In the lab, TeTi (P63/mmc) shows a volume of 20.34 Å³/atom (diffraction). When TeTi (No. 187) is calculated with r²SCAN+D3(BJ)-ATM, the volume is 20.9 Å³ per atom. We ran HSE12s on Cu₂GeSeTe₃Zn (No. 1) (P1 order with 42% unlike pairs) (remark: doubtful: it includes the strain energy of another functional's geometry) and found that its energy relative to the Cm order with 50% unlike pairs is 2.658 meV/atom. When SnV2O6 (C2/c) is calculated with DFT-PBEsol, the volume is 11.2 Å³ per atom. When Ca₃O₇V₂ (No. 139) (on the lattice of Sr3V2O7) is calculated with hybrid DFT (HSE06), the largest spin moment on one atom is 1.075 μB. We ran PBEsol+SOC on UFe2P2 (P4/nmm) (+1.5% biaxial strain in the (001) plane, other dimensions held) and found that its density of states within about 0.2 eV of the Fermi level is 1.287 states/eV per atom, its largest spin moment on one atom is 0.125 μB and its largest orbital moment on one atom, in size is 0.166 μB. When Ca₂Ga₄Na (No. 71) (-0.75% biaxial strain in the (100) plane) is calculated with vdW-DF-cx, the density of states within about 0.2 eV of the Fermi level is 0.450 states/eV per atom. When FeNi₄Pd₄PtTi₂ (No. 1) is calculated with DFT-PBEsol, the density of states within about 0.4 eV of the Fermi level is 0.639 states/eV per atom, the spin polarisation near the Fermi level is -31.17 % and the largest spin moment on one atom is 3.250 μB. When RhTeZn (No. 216) is calculated with SevenNet-l3i5 (machine-learned potential), the longitudinal speed of sound in a polycrystal is 4.106 km/s, the transverse speed of sound in a polycrystal is 1.667 km/s and the elastic Debye temperature is 209.0 K. We ran SevenNet-0 (machine-learned potential) on ClHoLa₂O₄ (No. 123) and found that its formation energy is -3.33 eV per atom. We ran r²SCAN+D3(BJ) on CuMgO₂ (No. 107) (remark: doubtful) and found that its lowest optical phonon at the zone centre (negative if imaginary) is 50.68 cm⁻¹. We ran hybrid DFT (HSE06) on Nb₈TaZr₃ (No. 160) (on the lattice of Zr3TaCr8) and found that its density of states within about 0.4 eV of the Fermi level is 0.781 states/eV per atom. We ran hybrid DFT (HSE06) on CuHf₆Te₂ (No. 189) and found that its volume is 20.7 Å³ per atom. When FePd8Cu2 (C2/m) (+2% biaxial strain in the (001) plane) is calculated with MACE-MPA-0 (machine-learned potential), the energy relative to the unstrained cell is 8.072 meV/atom and the mean in-plane stress, positive in tension is 4.259 GPa. We ran DFT (r2SCAN) on MgHg2Zn2Se5 (R3m) and found that its elastic Debye temperature is 196.3 K. When Nb₂PbTi (No. 131) is calculated with HISS, the density of states within about 0.2 eV of the Fermi level is 0.571 states/eV per atom, the spin polarisation near the Fermi level is -6.61 % and the largest spin moment on one atom is 1.140 μB. When As₃In₅S₃ (No. 25) (+1.2% biaxial strain in the (010) plane) is calculated with hybrid DFT (HSE06), the theoretical smallest direct gap is 1.056 eV, the energy relative to the unstrained cell is 2.074 meV/atom and the mean in-plane stress, positive in tension is 0.989 GPa. We ran DFT-PBEsol on GaSSe (No. 1) and found that its theoretical band gap is 0.79 eV. When SrNiO3 (P63mc) is calculated with DFT-PBEsol, the mean electron effective mass is 1.50 electron masses. When HgPbZn2Te4 (C2/m) is calculated with DFT (r2SCAN), the volume is 27.3 Å³ per atom. When Ga7N3As4 (R3m) is calculated with DFT (r2SCAN), the volume is 17.6 Å³ per atom. When CuSb3Zr2 (P-4m2) is measured, the volume is 22.51 Å³/atom (diffraction). We ran SevenNet-l3i5 (machine-learned potential) on CuSb₃Zr₂ (No. 115) and found that its volume is 22.3 Å³ per atom. Experimentally, unstrained C (diamond, Fd-3m) has a band gap of 5.5 eV. We ran DFT (r2SCAN) on 3R graphite (C) (+1% uniaxial strain along [11-20]) and found that its theoretical band gap is 0.00 eV. When NY₃Zn (No. 123) is calculated with DFT-PBEsol, the density is 5.696 g/cm³, the mean distance to the nearest neighbour is 2.526 Å, the lattice constant a is 3.494 Å, the lattice constant c is 8.262 Å and the mean distance from the Y site to its first shell of neighbours is 2.439 Å. We ran PET-OMat-S (machine-learned potential) on C₂CrHfN₂Ti₂ (No. 8) (Cm order with 54% unlike pairs) and found that its volume is 10.3 Å³ per atom. When RhSn₂ (No. 62) (+5.4% shear strain between [001] and [100]) is calculated with MACE-MPA-0 (machine-learned potential), the energy relative to the unstrained cell is 6.011 meV/atom and the shear stress is 1.629 GPa. We ran DFT (r2SCAN) on As₂BrClSr₄ (No. 2) and found that its hole mass (harmonic mean over directions) is 0.381 m_e and its energy relative to the P2/m order with 46% unlike pairs is 33.26 meV/atom. We ran PBEsol+D3(BJ) on As₇BGa₆ (No. 160) (remark: doubtful: it includes the strain energy of another functional's geometry) and found that its formation energy is -0.16 eV per atom. We ran hybrid DFT (HSE06) on C₂GeSiSn₄ (No. 6) (at 4 GPa) and found that its density of states within about 0.2 eV of the Fermi level is 0.135 states/eV per atom. We ran GW (G₀W₀@PBEsol) on HfTe (P4/nmm) and found that its theoretical band gap is 0.00 eV. When C₄OZr₈ (No. 115) (+1.5% biaxial strain in the (001) plane) is calculated with DFT (r2SCAN), the volume is 16.2 Å³ per atom. When C₃Cr₂V₂ (No. 12) (+1% biaxial strain in the (001) plane) is calculated with DFT (r2SCAN), the lattice constant a is 9.732 Å, the lattice constant b is 2.925 Å, the lattice constant c is 5.009 Å, the density is 5.815 g/cm³, the mean distance to the nearest neighbour is 1.969 Å and the shortest distance from C to its first shell of neighbours is 1.947 Å. When ZrPt2S6 (C2/m) is calculated with HSE06+D3, the lattice constant a is 13.39 Å, the lattice constant b is 3.566 Å, the lattice constant c is 7.967 Å, the density is 6.118 g/cm³, the mean distance to the nearest neighbour is 2.398 Å and the β of the conventional cell is 106.0 °.